| Compound | Symmetry | Case | lab value | Functional | Remark | Result |
|---|---|---|---|---|---|---|
| Ta₂S₅ | Cmmm, #65 | at 3 GPa | - | DFT-LDA | - | computed band gap 0.00 eV |
| L12 Fe₃Ga | Pm-3m, #221 | -1.6% uniaxial strain along [001] | - | LAK | - | magnetic moment per atom 1.88 μB/atom |
| Gd₂Si₂O₇ | C2/m, #12 | - | - | PBE+U | - | computed band gap on the k-point mesh, which may exceed the true gap (0 if below 0.1 eV) 4.55 eV |
| MnCoAl₂ | P4/mmm, #123 | - | - | GGA-PBEsol | - | heat of formation -0.39 eV per atom |
| SiTe2 | I-42d | - | - | PET-MAD-S 1.6 (machine-learned potential) | - | volume 34.0 Å³/atom |
| matlockite-type PbFBr | - | - | - | HSE06@PBE | - | computed minimum direct energy gap 3.155 eV |
| zinc-blende CdO | - | +2% biaxial strain in the (110) plane, other dimensions held | - | MACE-MPA-0 (machine-learned potential) | - | softest optical mode frequency at q = 0 (negative if unstable) 277.8 cm-1 |
| Mn6AuInC2 | P4/mmm | - | - | r²SCAN | - | computed band gap 0.00 eV |
| ordered W₀.₇₅Mo₀.₂₅Se₂ | Pmm2, #25 | - | - | rev-vdW-DF2 | - | computed minimum direct energy gap 1.102 eV |
| NbMo3S8 | Pmm2 | +4.5% shear strain between [100] and [001] | - | r²SCAN+D3(BJ) | - | computed band gap 0.00 eV |
| RbH | Fm-3m, #225 | on the lattice of KH | - | GGA-PBE | - | G_Hill 11.27 GPa; Hill-averaged Young's modulus 28.90 GPa; elastic stiffness c11 49.84 GPa; elastic stiffness c12 8.18 GPa; elastic stiffness c44 7.28 GPa |
| Mo2CoS4 | C2/m | -0.75% biaxial strain in the (010) plane | - | MACE-MPA-0 (machine-learned potential) | - | E_strain 1.117 meV/atom; direction-averaged in-plane stress σ_ip (positive for tension) -1.561 GPa |
| ordered GeZr₀.₅Ti₀.₅O₄ | P2, #3 | +0.75% biaxial strain in the (001) plane | - | MACE-MPA-0+D3(BJ) (machine-learned potential) | - | volume 11.9 Å³/atom |
| Ga₂AlPAs₂ | P3m1, #156 | -0.5% biaxial strain in the (0001) plane | - | GFN1-xTB (tight binding) | - | E_strain 0.389 meV/atom; direction-averaged in-plane stress σ_ip (positive for tension) -0.603 GPa |
| rosiaite-type PbSb₂O₆ | - | - | refractive index 2.092 (at 589 nm, in the basal plane, immersion in Cargille liquids) | GGA-PBEsol | - | softest optical mode frequency at q = 0 (negative if unstable) 76.00 cm-1; one-third of the trace of the high-frequency dielectric tensor 4.515; zero-frequency electronic refractive index (directional average) 2.125 |
| K2AuInI6 | P4/mmm | at 6 GPa | - | GGA-PBE | - | relative volume variation -16.80 % |
| Nb2TiVO8 | Cm | - | - | GGA-PBEsol | - | magnetic moment per atom 0.18 μB/atom |
| GaAlNAs | P3m1, #156 | - | - | GGA-PBEsol | - | crystallographic density D_x 4.800 g cm⁻³; ⟨d_NN⟩ 2.084 Å; a-axis lattice constant 3.520 Å; lattice parameter c 5.986 Å; average distance from the As site to its 4 nearest neighbors 2.363 Å |
| W₂MoSi₆ | C222, #21 | - | - | PET-OMAD-S (machine-learned potential) | without LO-TO splitting | top zone-centre optical mode 411 cm-1 |
| TiZr₂NbSi₄ | Pmmm, #47 | - | - | PET-OMAD-S (machine-learned potential) | without LO-TO splitting | top zone-centre optical mode 367 cm-1 |
| ordered In₀.₅Al₀.₅N | Cm, #8 | - | - | GGA-PBEsol | - | harmonic average of the effective mass of holes over crystal directions 0.460 m₀ |
| ScInO₃ | Cm, #8 | - | - | MACE-MPA-0 (machine-learned potential) | without LO-TO splitting | top zone-centre optical mode 627 cm-1 |
| WMoO6 | - | sheet | - | GGA-PBE | - | computed minimum direct energy gap 2.252 eV |
| Ta₂Si₃C₅ | I-4m2, #119 | - | - | GGA-PBE | - | DOS near E_F (about ±0.2 eV) 0.424 states/eV per atom |